Computed values

According to DFT (PBEsol), CaGa2SiP4 (space group I-42m, no. 121) (remark: doubtful) has a static dielectric constant of 14.9.
According to rMGGAC, RuCoAl (space group Cmcm, no. 63) (+1.6% equibiaxial strain in (001)) has a magnetic moment per atom of 0.95 Bohr magnetons per atom.
According to optB88-vdW, TaPt2 (space group Cmcm) has a D(E) averaged from about 0.2 eV below to about 0.2 eV above E_F of 0.421 states/eV per atom.
According to DFT (PBEsol), cubic Na2S has a maximum zone-centre vibrational frequency of the computational cell of 246.6 cm⁻¹.
At the DFT-LDA level, L10 NbIr (remark: without LO-TO splitting) shows a highest-frequency Γ mode without LO–TO splitting of 212 cm⁻¹.
According to SG4, ordered AgBr0.75I0.25 (space group Pm-3m, no. 221) has a cell volume per atom of 23.8 A^3/atom.
According to DFT (PBEsol), Ir2CuZn3 (space group Cmmm, no. 65) has a theoretical band gap of 0.00 eV.
According to HSE06 hybrid DFT, NiCoS2 (space group R-3m) has a lowest optical phonon frequency at Γ (imaginary shown as negative) of 108.6 cm⁻¹.
At the DFT (PBEsol) level, SrTeO4 (space group R-3m, no. 166) shows a theoretical lowest direct bandgap of 1.363 eV.
At the PET-OMAD-S (machine-learned potential) level, Bi2Pd (space group I4/mmm, no. 139) shows a lowest optical phonon frequency at Γ (imaginary shown as negative) of 41.35 cm⁻¹.
At the HSE06 hybrid DFT level, Nb2W (space group I4/mmm, no. 139) (remark: doubtful: it includes the strain energy of another functional's geometry) shows a ΔH_f of -0.03 eV per atom.
According to r2SCAN+D3(BJ)-ATM, RbMgSbBr6 (space group P312, no. 149) (remark: doubtful) has a m_h* (harmonic average over directions) of 7.863 m₀.
At the r2SCAN meta-GGA level, SrLuO4 (space group Cm) (remark: doubtful: a missing or small moment may come from starting with too little spin, or none) shows a D(E) averaged from about 0.2 eV below to about 0.2 eV above E_F of 1.113 states/eV per atom.
According to HSEsol, La4Mg3Ga (space group R-3m, no. 166) has a cell volume per atom of 29.1 A^3/atom.
At the HSE06 hybrid DFT level, ordered Mg0.5Cd0.25Zn0.25Te (space group I-42m, no. 121) shows a lowest optical phonon frequency at Γ (imaginary shown as negative) of 50.71 cm⁻¹.
At the WC level, Ba2LuO3Cl (space group P4/nmm) shows a m_h* (harmonic average over directions) of 1.396 m₀.
At the optB86b-vdW level, In3Al2GaP5Bi (space group Cm, no. 8) (remark: doubtful: it includes the strain energy of another functional's geometry) shows a formation energy referenced to the Cm phases of In3Al3P5Bi and In3Ga3P5Bi of 1.474 meV/atom.
According to r2SCAN meta-GGA, CaAs2O6 (space group C2/m, no. 12) (remark: without LO-TO splitting) has a highest-frequency Γ mode without LO–TO splitting of 979 cm⁻¹.
According to r2SCAN meta-GGA, CdZn2Se3 (space group Imm2) (at 1 GPa) has a theoretical lowest direct bandgap of 1.513 eV.
According to SCAN, In2AlN3 (space group P-3m1, no. 164) has a cell volume per atom of 11.1 A^3/atom.
According to SevenNet-0 (machine-learned potential), YScGa2O4Se2 (space group I4mm, no. 107) has a VRH shear modulus G of 32.38 GPa, a Young's modulus (Voigt–Reuss–Hill average) of 86.46 GPa, a maximum zone-centre vibrational frequency of the computational cell of 569.9 cm⁻¹, a formation energy referenced to the P4mm phases of YGaO2Se and ScGaO2Se of -3.687 meV/atom, a polycrystalline Poisson's ratio ν (Hill average) of 0.335 and a polycrystalline longitudinal sound velocity of 5.135 km s⁻¹.
At the DFT (PBEsol) level, ordered Si0.25Ge0.75O2 (space group P2, no. 3) shows a static dielectric constant of 13.5.
According to r2SCAN meta-GGA, SrTiF6 (space group R-3m, no. 166) (-2.25% biaxial (0001) strain at constant perpendicular cell length) has an average nearest-neighbor distance of 1.948 angstrom, a minimum distance from Ti to its nearest neighbors of 1.859 angstrom and a longest Ti bond length in the first coordination shell of 1.859 angstrom.
At the DFT-LDA level, GaAl2B2P5 (space group Imm2, no. 44) (at the lattice parameters of GaAl2B2As5) shows a theoretical band gap of 0.54 eV.
At the optB88-vdW level, CO2 (space group C2, no. 5) (-2% equibiaxial strain in (001)) shows a cell volume per atom of 9.1 A^3/atom. As measured, unstrained CO2 (Pa-3) has a volume of 14.82 Å³/atom (150 K, diffraction).
At the B3LYP level, ordered In0.5Al0.5As0.5Sb0.5 (space group Pmm2, no. 25) shows a lowest optical phonon frequency at Γ (imaginary shown as negative) of 42.22 cm⁻¹.
At the r2SCAN meta-GGA level, CdPbSnSe3 (space group P3m1, no. 156) shows a cell volume per atom of 26.6 A^3/atom.
At the r2SCAN+SOC level, Ga3AlBAs5 (space group R3m, no. 160) (remark: doubtful: it includes the strain energy of another functional's geometry) shows a ΔH_f of -0.29 eV per atom.
At the r2SCAN meta-GGA level, MgYCu4 (space group F-43m, no. 216) (at the lattice parameters of MgYCo4) shows a theoretical band gap of 0.00 eV.
At the SevenNet-0 (machine-learned potential) level, Sc6TaVO2 (space group Fm-3m, no. 225) shows a VRH shear modulus G of 69.25 GPa, a Young's modulus (Voigt–Reuss–Hill average) of 186.0 GPa, an elastic stiffness constant C11 of 293.1 GPa, an elastic stiffness constant C12 of 149.4 GPa, an elastic stiffness constant C44 of 67.54 GPa and a polycrystalline Poisson's ratio ν (Hill average) of 0.343.
According to r2SCAN meta-GGA, half-Heusler YNiBi (space group F-43m, no. 216) (external pressure of 2 GPa) has a cell volume per atom of 21.9 A^3/atom.
According to revM11, xenotime YPO4 (space group I41/amd, no. 141) has a theoretical band gap of 13.79 eV. Experiment gives it an optical gap of 8.55 eV (powder, 7 K, exciton peak in VUV luminescence excitation spectrum).